Calculated properties

| Compound | Space group | System | Functional | Remark | Result | measured |
|---|---|---|---|---|---|---|
| Ga4Al5Sb9 | C2 | - | HSE06 with spin-orbit coupling | - | theoretical band gap Eg 1.25 eV | - |
| Mg11V10O21 | Cm | neutral Mg vacancy, Mg-rich | r²SCAN | - | energy of formation 1.08 eV | - |
| Rh2InGa(0 0 1) | P4/mmm | - | r²SCAN+rVV10 | - | surface formation energy 1.79 J m⁻² | - |
| MoO3 | I23 | - | r²SCAN+U | - | shear modulus 32 GPa; Young's modulus 76 GPa | - |
| M'-type TmTaO4 | - | H_i | r²SCAN | 4f moments left out | binding energy (BE) of one additional H atom -2.29 eV; lattice volume expansion due to a single hydrogen interstitial 5.9 Å^3; change in total cell magnetisation on addition of one hydrogen atom 1 Bohr magnetons | - |
| Hf19Os25Ga11 | I4 | - | r²SCAN | - | enthalpy of formation -0.61 eV/atom | - |
| CoGa3(1 1 1) | P4_2/mnm | no spin | r²SCAN+rVV10 | - | WF 4.35 eV | - |
| Be2SnO4 | R-3 | - | r²SCAN | - | bulk modulus K 146 GPa | - |
| Zn7AlGe7SbAs16 | P-4 | no spin | HSE06 | - | enthalpy of formation -0.17 eV/atom | - |
| AlRhO3(0001) | R3c | - | r²SCAN | may be polar | surface formation energy 1.86 J m⁻² | - |
| ScGe2 | Cmcm | - | r²SCAN | - | crystal density 5.72 g/cc; signed distance to the hull of all other phases (positive above) 21 meV/atom; cohesive energy of the solid 4.50 eV/atom; density of states at the Fermi level 0.37 per eV per atom | - |
| PbSbF7 | P2_1/c | - | r²SCAN | - | enthalpy of formation -2.57 eV/atom | - |
| BaZnSi3P4(1 0 -1) | P2_1/m | - | band alignment in G0W0 (on r²SCAN's bands) | - | E_vac − E_VBM at the G0W0 level 4.97 eV; E_vac − E_CBM (G0W0, most stable face) 3.51 eV | - |
| Ca7PtGe16O40 | Pm | - | r²SCANh | - | magnetic moment 0.00 μB/atom | - |
| KGdZn6V16O48 | P1 | - | r²SCAN | - | volume per atom 12.6 Å3/atom | - |
| Na2MgSnSi4O12 | C2 | - | r²SCAN | - | volume per atom 11.1 Å3/atom | - |
| CoTe3 | P2/m | (001) surface, no spin | r²SCAN+rVV10 | - | WF 4.98 eV | - |
| CsLiCdSe2 | I-4m2 | (001) surface | r²SCAN+rVV10 | - | surface formation energy 0.36 J m⁻² | - |
| Ba3Si6O12N2 | P-3 | - | r²SCAN | - | crystal density 4.18 g/cc; signed distance to the hull of all other phases (positive above) -14 meV/atom; cohesive energy of the solid 6.31 eV/atom | - |
| RuAsTe | P2_1/c | - | r²SCAN+rVV10 | - | enthalpy of formation -0.49 eV/atom | - |
| Ir8Zn4GaSi3 | P1 | - | r²SCAN | - | shear modulus 90 GPa; Young's modulus 240 GPa | - |
| La3Al5O12 garnet | - | - | HSE06 | - | magnetic moment 0.00 μB/atom | - |
| RbDySe2(10-14) | R-3m | - | r²SCAN+rVV10 | 4f levels left out | ionization potential (IP) 4.74 eV | - |
| Hf2ZrO6 | P2_1/c | - | r²SCAN | - | ε∞ 4.65; lowest zone-centre optical mode frequency 64 1/cm; highest zone-centre vibrational frequency including the LO shift 807 1/cm | - |
| La7Pd3 | P63mc | - | r²SCAN | - | enthalpy of formation -0.53 eV/atom | - |
| fergusonite LaNbO4 | C2/c | - | r²SCAN | - | low-frequency dielectric constant 24.0 | static permittivity 19.3 (ceramic, microwave frequency) |
| Ac2O3 | P2_1/m | - | r²SCAN+rVV10 | - | volume per atom 17.7 Å3/atom | Ac2O3 (P-3m1): volume 18.16 Å³/atom (diffraction) |
| CoCrCl6 | R3 | - | r²SCAN+U+rVV10 | - | site magnetic moment (max.) 2.71 Bohr magnetons; magnetic polarization J 0.21 T; energy gain of the FM state over the most stable alternative spin configuration 1 meV per magnetic atom | - |
| LaAl3C3 | P6_3/mmc | - | r²SCAN+rVV10 | - | magnetic moment 0.00 μB/atom | - |
| MoPd2(0 0 1) | C2/m | - | RPBE | - | adsorption energy of atomic hydrogen at the GGA-RPBE level -0.29 eV; RPBE-calculated adsorption energy E_ads for OH 0.88 eV; ΔE(*H) − ΔE(*OH) (GGA-RPBE) -1.17 eV | - |
| Zr2BeGe3Se | P4/nmm | - | r²SCAN | - | enthalpy of formation -0.77 eV/atom | - |
| BaPdPt2 | R-3m | (01-15) surface | PBEsol | - | WF 3.15 eV | - |